Calculated properties

Q: What does r²SCAN+rVV10 give for strontium lead selenide (SrPb$_{15}$Se$_{16}$) [#229]?
A: The bulk modulus B$_0$ is 54 GPa.

Q: What does r2SCAN meta-GGA give for cubic SmCu4Ag [No. 216]?
A: The E$_{form}$ is -0.21 eV atom⁻¹.

Q: What does r2SCAN meta-GGA give for a (101)-oriented surface of orthorhombic PtSi (remark: on (101), with the saddle 0.72 eV below the gas)?
A: The dissociative adsorption barrier of gas-phase H$_2$S (r2SCAN) is 0.00 eV.

Q: What does r2SCAN meta-GGA give for strontium copper antimonide (Sr$_3$Cu$_{20}$Sb$_{11}$) [#216]?
A: The net magnetization is 0.00 μB per atom.

Task: estimate the a hybrid's calculation of manganese's light (HSE06 ΔSCF on r²SCAN+U's structure, scaled to measurement) result for calcium niobium oxide (CaNb$_2$O$_4$) [#57].
Answer: photon energy of Mn(II) emission 1.738 eV

Task: estimate the r2SCAN meta-GGA result for lutetium silicide (Lu$_5$Si$_4$) [#92].
Answer: bulk modulus B$_0$ 89 GPa

Task: estimate the r2SCAN meta-GGA result for a (211)-oriented surface of intermetallic Fe$_{17}$Ni$_{12}$ [#217].
Answer: surface energy 2.30 J m-2

Q: What does r2SCAN meta-GGA give for strontium niobium oxide (Sr$_5$Nb$_4$O$_{15}$) [#165]?
A: The crystal density is 5.45 g/cc, the formation energy ΔE$_{cp}$ relative to the most competing phases is -20 meV/atom and the E$_{coh}$ per atom is 6.44 eV atom⁻¹.
In the lab, Sr5Nb4O15 (phase not stated) shows a density of 5.49 g/cm³ (from XRD lattice parameters).

Q: What does r²SCAN+rVV10 give for thallium mercury selenide (Tl$_2$Hg$_3$Se$_4$) [#15]?
A: The V/N is 27.7 Å^3/atom.
When it is measured, the volume is 27.26 Å³/atom (293 K, diffraction).

Q: What does r2SCAN meta-GGA give for cerium nickel silicide (CeNi$_2$Si$_3$) [#139]?
A: The net magnetization is 0.00 μB per atom.

Task: estimate the r2SCAN meta-GGA result for NpZnGe2 [P4/mmm].
Answer: net magnetization 0.00 μB per atom

Task: estimate the r2SCAN meta-GGA result for Ca6Al7O16 [I-43d].
Answer: net magnetization 0.00 μB per atom

Task: estimate the HSE06 hybrid DFT result for cesium dysprosium beryllium telluride (CsDyBeTe$_3$) [#63] (remark: 4f levels left out).
Answer: calculated band-gap energy 2.01 eV

Q: What does r2SCAN meta-GGA give for a (110)-oriented surface of ε-Ti$_2$N [#136] (remark: on (110), next to Ti)?
A: The r2SCAN dissociative adsorption energy of H$_2$ (adjacent fragments) is -2.34 eV.

Q: What does r2SCAN meta-GGA give for titanium iron antimonide (TiFeSb) [#216]?
A: The V/N is 18.0 Å^3/atom.

Q: What does r2SCAN meta-GGA give for intermetallic Zn$_2$InBi$_5$ [#8] (remark: on (010))?
A: The zero-charge potential computed with the r²SCAN functional is -0.51 V and the double layer capacitance per unit area, C$_{dl}$, from r²SCAN is 15.9 μF/cm².

Task: estimate the RPBE result for a (011)-oriented surface of Pd$_4$GeSb [#62].
Answer: surface energy 0.73 J m-2

Task: estimate the r²SCAN+rVV10 result for orthorhombic TiY$_2$O$_5$ [#62].
Answer: E$_{form}$ -3.79 eV atom⁻¹

Q: What does r2SCAN meta-GGA give for ScNiP [Pnma]?
A: The surface energy γ of the lowest-energy face in its most stable termination is 1.40 J m-2 and the electron work function for the energetically most favorable surface orientation and termination is 3.77 eV.

Q: What does r²SCAN+rVV10 give for intermetallic CoCdIn$_2$ [#136]?
A: The E$_{form}$ is 0.01 eV atom⁻¹.

Q: What does HSE06 hybrid DFT give for Gd4NiTe2 [Pnma]?
A: The calculated band-gap energy is 0.00 eV.

Q: What does r²SCAN+rVV10 give for a (110)-oriented surface of magnesium zinc arsenide (Mg$_2$ZnAs$_2$) [#73]?
A: The surface energy is 0.76 J m-2.

Q: What does HSE06 hybrid DFT give for trirutile Cr$_2$TeO$_6$?
A: The largest site-resolved magnetic moment is 2.42 Bohr magnetons, the magnetization is 0.00 T and the E(lowest non-FM order) − E(FM) is -24 meV per magnetic atom.
Experimentally, it has an ordered moment of 2.45 μB (for Cr, 4.2 K).

Task: estimate the r²SCAN+D4 result for SbTeO$_3$Cl [#62].
Answer: modulus of elasticity in shear 12 GPa and Young's modulus 32 GPa